Calculated properties

At the DFT-PBE level, a (100) film of ReCoB (about 8 Å thick, with Pd for the outermost Co) shows a workfunction of 5.18 eV.

At the DFT (LDA) level, NiCuAl2 (P4/mmm) shows a density of states within about 0.2 eV of the Fermi energy of 0.222 states/eV per atom.

At the DFT-PBE level, the (100) surface of GeSi3 (C2) (13.5 Å film, hydrogen-capped) shows a workfunction of 4.19 eV.

At the r2SCAN+rVV10 level, a sheet of GeBiSbTe4 (R3m) (1 layer) (remark: doubtful: it includes the strain energy of another functional's geometry) shows a ΔHf of -0.10 eV/atom.

Experiment gives undoped AlN (phase not stated) a band gap of 6.2 eV (298 K, second group's measurement, ±0.1 eV, optical absorption). According to PBE0+D3(BJ)-ATM, a C_N center in B1 AlN (C doping level: 3.7%) has a calculated largest energy gap near the Fermi level of 5.413 eV and a calculated highest occupied to lowest unoccupied eigenvalue gap of 0.000 eV.

At the WC level, the (11-20) surface of Mg3STe2 (P-3m1) (8.0 Å film) shows an electron affinity χ of 3.88 eV.

At the MACE-MPA-0 (machine-learned potential) level, the (110) surface of IrCoAl2 (Fm-3m) (8.3 Å film) shows a surface formation energy of 1.96 J/m².

At the RPBE level, an ordered Sn0.5Ge0.5O2(100) slab (Cmmm) (thickness t = 6.5 Å) shows a VBM depth below vacuum of 7.89 eV.

According to DFT-PBEsol, a Ta2VC3(010) slab (C2/c) (thickness t = 13.9 Å) has a surface formation energy of 3.35 J/m².

In experiments on Fe3N (P6322), the ordered moment is 2.2 μB (powder, for Fe, 4.2 K, time-of-flight neutron diffraction). According to revPBE, Fe3N (P6322) has a density of states within about 0.4 eV of the Fermi energy of 0.867 states/eV per atom, a degree of spin polarisation around EF of -42.72 % and a highest spin magnetic moment among all atomic sites of 2.042 μB.

According to DFT-PBE, a Ta2Si(101) slab (I4/mcm) (thickness t = 3.9 Å) has a density of states within about 0.2 eV of the Fermi energy of 0.833 states/eV per atom.

At the PET-OMat-S (machine-learned potential) level, the (110) surface of LiNiAl2 (Fm-3m) (8.3 Å film) shows a surface formation energy of 1.19 J/m².

At the vdW-DF-cx level, an In_Ga center (site 2 of 2) in ScGa2AlO6 (R3) (1-in-8 replacement) (remark: doubtful: it includes the strain energy of another functional's geometry) shows a ΔE_sub of 1.29 eV.

According to PET-OMat-S (machine-learned potential), In2GaAlSb4 (P-4m2) has a G_Hill of 21.73 GPa, an E_Hill of 55.38 GPa, a C11 of 74.42 GPa, a C12 of 17.76 GPa, a C13 of 31.39 GPa and a C33 of 58.61 GPa.

According to DFT-PBE, HfTiW4 (F-43m) has an a of 7.547 Å.

At the rVV10 level, a two-dimensional structure of ScBiSb2Te6 (Cm) (number of layers: 1) shows a mean NN distance of 2.996 Å, a distance between the outermost atomic planes of 7.476 Å, an a of 4.317 Å and a lattice parameter b of 7.545 Å.

According to PBE+D3(BJ), a CdIn4As4S(11-20) slab (R3m) (thickness t = 8.7 Å) has a VBM depth below vacuum of 5.05 eV.

When the (10-10) surface of Ru (P63/mmc) is measured, the work function is 4.6 eV (single crystal, (10-10) face, recommended from several methods). According to PW91, the (10-10) surface of hcp Ru (P63/mmc) (9.4 Å film) has a workfunction of 4.90 eV.

According to DFT-PBE, a (0001) film of Fe3Co2 (about 8 Å thick ({111} on the underlying cubic axes), with Pd for the outermost Co) has a density of states within about 0.2 eV of the Fermi energy of 0.957 states/eV per atom, a degree of spin polarisation around EF of -75.71 % and a highest spin magnetic moment among all atomic sites of 2.909 μB.

According to PBE+D3(BJ), a two-dimensional structure of ordered GaSe0.5S0.5 (R3m) (3 monolayers) has a cleavage energy of 0.31 J/m².

According to DFT-PBEsol, a film, in (110) orientation, of TaTe4 (around 9 angstroms thick, outermost tellurium swapped out for selenium) has a mean NN distance of 2.711 Å, a distance between the outermost atomic planes of 7.956 Å and a substituent–host NN distance in the slab of 2.613 Å.

At the r2SCAN+rVV10 level, a two-dimensional structure of AsNbS4 (Cm) (2 monolayers) (remark: doubtful) shows a density of states within about 0.2 eV of the Fermi energy of 0.112 states/eV per atom.

According to rSCAN, a two-dimensional structure of ZnSnI4Br2 (remark: doubtful: it includes the strain energy of another functional's geometry) has a mixing enthalpy ΔH_mix with respect to ZnSnBr6 and ZnSnI6 in the same 2D structure of 4.765 meV/atom.

According to revPBE, PtSSe (P21/m) (remark: doubtful: the average over energy may be far from the value at the Fermi level itself, and can even change the other way) has a density of states within about 0.4 eV of the Fermi energy of 0.192 states/eV per atom.

At the revPBE level, the (001) surface of C54 TiSi2 (Fddd) (8.6 Å film) shows a density of states within about 0.2 eV of the Fermi energy of 0.804 states/eV per atom.

At the HSEsol level, Ta3NbO10 (Pmm2) shows a calculated largest energy gap near the Fermi level of 3.077 eV and a calculated highest occupied to lowest unoccupied eigenvalue gap of 3.077 eV.

According to DFT-PBE, the (100) surface of beta-AlGaO3 (C2/m) (11.8 Å film) has a VBM depth below vacuum of 6.81 eV.

At the DFT (LDA) level, a V_Si^× center in ZnSiN2 (R-3m) (28-atom supercell) shows a calculated largest energy gap near the Fermi level of 2.730 eV and a calculated highest occupied to lowest unoccupied eigenvalue gap of 0.000 eV.

According to DFT-PBE, the (100) surface of ScAuGe (P4/nmm) (11.9 Å film) has a workfunction of 3.75 eV.

According to DFT-PBEsol, ThAl2Pt (Cmcm) has a compression modulus of 118 GPa.

At the PET-MAD-S 1.6 (machine-learned potential) level, a neutral Cu vacancy (site 1 of 2) in Cu2GaAlSe4 (I-4) (40-atom cell, from the pure elements) shows an E_form of 0.12 eV.

According to DFT-PBE, a V_Si^× center (site 1 of 2) in SnSi5C6 (P31m) (pure-element reservoirs, 36-atom supercell) has an E_form of 7.76 eV.